First-principles data

1. Fe3NiSbAs7 (Pm): DFT-PBE magnetic moment per atom 0.08 μ_B/atom
2. θ-Al2Cu (I4/mcm), (101) surface, 7.5 Å film: PBE+D4 theoretical band gap E$_g$ 0.00 eV [experiment: bulk Al2Cu (Al2Cu type, I4/mcm): band gap = 0 eV (a metal, no gap)]
3. rock-salt strontium monoxide (Fm$\bar{3}$m, no. 225), N$_\text{O}$ center, sublattice concentration 1/16: DFT (LDA) cell length a 5.069 Å, avg. dopant–NN distance (6 neighbors) 2.563 Å, volumetric strain based on volume per atom 0.577 %
4. Hf$_4$Zr$_3$TiS$_{16}$ (P$\bar{3}$m1, no. 164): B3LYP theoretical band gap E$_g$ 1.62 eV
5. orthorhombic palladium monogermanide: DFT (r2SCAN) density of states within about 0.4 eV of the Fermi energy 0.269 states/eV per atom
6. TaSnSe4 (P2/m): PBE+D3(BJ) density of states within about 0.4 eV of the Fermi energy 0.357 states/eV per atom
7. GaAlP$_2$ (P3m1, no. 156), Se$_\text{P}$ center (next to 3 Al and 1 Ga), sublattice concentration 1/18: DFT (LDA) (remark: doubtful: it includes the strain energy of another functional's geometry) energy of substitution 0.53 eV
8. In5GaAl4P10 (Pm): PBE+D3(BJ) (remark: doubtful: it includes the strain energy of another functional's geometry) mixing energy relative to Ga$_3$Al$_2$P$_5$ and In$_3$Al$_2$P$_5$ in the Cm structure 3.901 meV atom⁻¹
9. Mg$_4$Si$_3$GeN$_8$ (P1, no. 1): PBE0@PBE theoretical band gap E$_g$ 6.02 eV
10. WSiC$_2$ (P3m1, no. 156), Li$_\text{i}^{×}$ center, 32-atom simulation cell: DFT-PBE density of states within about 0.4 eV of the Fermi energy 0.325 states/eV per atom
11. WAu$_3$ (Fm$\bar{3}$m, no. 225): RPBE E$_f$ 0.57 eV atom⁻¹
12. In6PSb5 (P-3m1): DFT-PBE (remark: without LO-TO splitting) maximum zone-center phonon frequency (no LO-TO splitting) 147 cm-1
13. 2H delafossite AuAlO$_2$, (11$\bar{2}$0) slab, film thickness 4.4 Å: DFT-PBE VBM depth below vacuum 4.97 eV
14. Mo$_2$SeTe$_3$ (P3m1, no. 156), V$_\text{Te}^{×}$ center (site 3 of 3), 24-atom host supercell, chemical potentials taken from the elemental phases: DFT (r2SCAN) (remark: doubtful: it includes the strain energy of another functional's geometry) defect formation energy 2.71 eV
15. Ag$_2$In$_3$ (P$\bar{3}$m1, no. 164), (0001) slab, film thickness 17.5 Å: DFT-PBEsol theoretical band gap E$_g$ 0.00 eV
16. CuSnO$_2$ (P4mm, no. 99), freestanding sheet, 1L nanosheet: PBE+D3(BJ) mean NN distance 2.022 Å, z$_{max}$ − z$_{min}$ of the atomic positions 1.562 Å, cell length a 3.821 Å
17. PdNiGeSi (P2$_1$/m, no. 11): PET-OMat-S (machine-learned potential) volume per atom 14.5 A^3/atom
18. hexagonal tungstia (P6/mmm, no. 191), (11$\bar{2}$0) slab, film thickness 12.3 Å: DFT-PBE (remark: doubtful: it includes the strain energy of another functional's geometry) surface formation energy 1.25 J m⁻²
19. GeSi$_2$N$_4$ (Imma, no. 74), V$_\text{Ge}^{×}$ center, 28-atom host supercell, chemical potentials taken from the elemental phases: PET-OMat-S+D3(BJ) (machine-learned potential) defect formation energy 6.85 eV
20. platinic oxide (P6$_3$mc, no. 186), freestanding sheet, 3 monolayers: PBE+D3(BJ) theoretical band gap E$_g$ 1.44 eV [experiment: PtO2 (P-3m1): band gap = 1.8 eV (nanostructure, quoted from Jin et al.)]
21. C14 Mg$_2$Y (P6$_3$/mmc, no. 194), Y$_\text{Mg}^{×}$ center (site 2 of 2), 36-atom simulation cell: DFT-PBEsol density of states within about 0.4 eV of the Fermi energy 1.114 states/eV per atom
22. FeNiB$_2$ (Amm2, no. 38): CHGNet 0.3.0 (machine-learned potential) volume per atom 8.0 A^3/atom
23. InGaP2 (P3m1), (11-20) surface, 4.0 Å film: PBE+D3 (remark: doubtful: it includes the strain energy of another functional's geometry) surface formation energy 0.64 J m⁻²
24. t-hafnium(IV) oxide, (100) slab, film thickness 7.1 Å: HSE03 theoretical minimum direct band gap 5.152 eV [experiment: bulk HfO2 (monoclinic, P21/c): smallest direct gap = 5.61 eV (powder, 300 K, diffuse reflectance)]
25. Ga$_5$AlN$_6$ (P31m, no. 157): MACE-MPA-0 (machine-learned potential) volume per atom 11.5 A^3/atom
26. cubic columbium carbide: DFT (r2SCAN) cell length a 4.482 Å [experiment: a = 4.471 Å (NaCl type, powder, 301 K, X-ray diffraction)]
27. TiSiC$_2$ (Cm, no. 8), N$_\text{C}$ center (site 8 of 8), sublattice concentration 1/24: DFT-PBE M$_{tot}$ per cell 1 μB, maximum local spin moment 0.071 μB
28. TlInZr$_2$O$_6$ (Amm2, no. 38): MACE-MPA-0 (machine-learned potential) volume per atom 21.1 A^3/atom
29. Ti$_2$GeSi$_3$ (C2, no. 5), (100) slab, film thickness 8.4 Å: DFT (LDA) (remark: doubtful: it includes the strain energy of another functional's geometry) surface formation energy 2.01 J m⁻²
30. Ga$_2$Al$_3$P$_2$As$_3$ (Cm, no. 8), (010) slab, film thickness 4.0 Å: PET-OMat-S (machine-learned potential) surface formation energy 0.57 J m⁻²
31. HfZrS2Te2, sheet: AM05 density of states within about 0.4 eV of the Fermi energy 0.172 states/eV per atom
32. barium silicide (P6/mmm, no. 191), (11$\bar{2}$0) slab, film thickness 16.4 Å: DFT-PBE electron work function 3.03 eV